Simulation summary

compound; symmetry; case; theory; remark; result; measured
Ru5CoAl6; Cmmm; -; PET-OMat-S (machine-learned potential); -; volume 13.3 Å^3/atom; -
BaAg2ZnSi; Imm2; -; DFT-r2SCAN; -; volume 22.6 Å^3/atom; -
Au2ZnIn3; Pn-3m; -; MACE-MPA-0 (machine-learned potential); -; bulk modulus K 56 GPa; -
Mg2SnS4; Cmc21; -; DFT-HSE06; -; volume 20.3 Å^3/atom; -
Ge4Si7C; P3m1; (0001)-plane biaxial strain: +0.75%; DFT-r2SCAN; -; volume 19.6 Å^3/atom; -
RbCdInI4Br2; C2; +1.5% biaxial strain in the (001) plane; DFT-HSE06; -; "calculated smallest direct gap 3.026 eV; strain energy 1.519 meV atom⁻¹; half-trace of the in-plane stress tensor (compression negative) 0.395 GPa"; -
Ag2Ir5; I4/mmm; -; r2SCAN+rVV10; -; volume 14.8 Å^3/atom; -
KBiSn2O6; R3; -; DFT-HSE06; -; calculated electronic band gap 3.17 eV; -
MgCd2ZnTe4; R3m; -2.25% biaxial strain parallel to (0001), zero out-of-plane strain; DFT-PBEsol; -; calculated smallest direct gap 0.898 eV; -
Al2TiO5; Pnnm; (010)-plane biaxial strain: +3%; DFT-HSE06; doubtful: two programs disagree under PBEsol; strain energy 17.53 meV atom⁻¹; -
YTaO4; P-4m2; at 5 GPa; DFT-PBEsol; -; hole eff. mass (directional harmonic avg.) 1.312 m₀; -
K2CaHfSe4; P2/m; -; DFT-PBEsol; -; calculated smallest direct gap 0.813 eV; -
W2Cu; P63/mmc; -; DFT-r2SCAN; -; "calculated density 16.51 g/cm3; average nearest-neighbor distance 2.556 Å; a-axis length 4.357 Å; unit-cell edge length c 5.275 Å; first-shell ⟨d⟩ at the W site 2.869 Å"; -
CaAu4In2; I4/mmm; -; PET-OMAD-S (machine-learned potential); -; lowest Γ-point phonon frequency excluding acoustic modes (imaginary reported as negative) 36.93 1/cm; -
α-Cr; -; (001)-plane biaxial strain: -1%; TPSS; -; volume 11.0 Å^3/atom; unstrained Cr (Im-3m): volume 11.99 Å³/atom (diffraction)
CuMoSe4; P1; P1 configuration, 67% heteroatomic pairs; DFT-r2SCAN; -; enthalpy of formation -0.20 eV per atom; -
Ca6Si2NF; Fm-3m; -; DFT-HSE06; -; calculated smallest direct gap 0.690 eV; -
GeSnC; P-3m1; -; r2SCAN+rVV10; -; "calculated density 6.168 g/cm3; average nearest-neighbor distance 2.074 Å; a-axis length 3.697 Å; unit-cell edge length c 9.249 Å; mean Sn-site bond distance (CN = 3) 2.251 Å"; -
Ba2IrPtIn4; Amm2; +1% axial strain in the [010] direction; DFT-r2SCAN; -; "a-axis length 8.055 Å; b-axis length 4.561 Å; unit-cell edge length c 11.62 Å; calculated density 8.718 g/cm3; average nearest-neighbor distance 2.888 Å; minimum first-shell distance around Ba 3.128 Å"; -
InGaB2P4; P1; -; PET-OMat-S (machine-learned potential); -; bulk modulus K 99 GPa; -
ordered Ag2In0.5Ga0.5; Cmcm; (100)-plane biaxial strain: -1%; DFT-r2SCAN; -; "a-axis length 8.706 Å; b-axis length 10.88 Å; unit-cell edge length c 4.524 Å; calculated density 9.548 g/cm3; average nearest-neighbor distance 2.774 Å; minimum first-shell distance around Ga 2.638 Å"; -
Ba3Co2O6; I4/mmm; -; DFT-PBEsol; -; volume 14.7 Å^3/atom; -
Ag3Zn2F7; I4/mmm; at 16 GPa; DFT-HSE06; -; calculated smallest direct gap 3.604 eV; -
CuAl2-type AgIn2; -; -; revTPSS; -; DOS near EF (about ±0.2 eV) 0.405 states/eV per atom; -
C18H10Cl2O2S2; P-1; -1.2% axial strain in the [100] direction; PET-MAD-S 1.6+D3(BJ) (machine-learned potential); -; volume 11.1 Å^3/atom; unstrained C18H10Cl2O2S2 (P-1): volume 11.20 Å³/atom (130 K, diffraction)
Hf3Co2Pt2Si5; Pmm2; -; DFT-PBEsol; -; DOS near EF (about ±0.4 eV) 0.497 states/eV per atom; -
ordered In0.4Al0.6P; R3m; +1.5% biaxial strain parallel to (10-10), zero out-of-plane strain; DFT-PBEsol; -; calculated smallest direct gap 1.278 eV; -
MnNi2Al4; R-3m; -; LDA+SOC; -; net magnetic moment μ 0.22 μB per atom; -
Mo4S6TeSe; Pm; -; vdW-DF2; -; CBM effective mass 0.65 m₀; -
Pt7Pd2; P-31m; -; DFT-PBEsol; -; enthalpy of formation -0.02 eV per atom; -
Sr4Mg4SnGe3; Pm; -; DFT (LDA); doubtful: it includes the strain energy of another functional's geometry; enthalpy of formation -0.65 eV per atom; -
Sc2Bi2Sb2Te9; Cm; P = 1 GPa; rev-vdW-DF2; -; CBM effective mass 0.89 m₀; -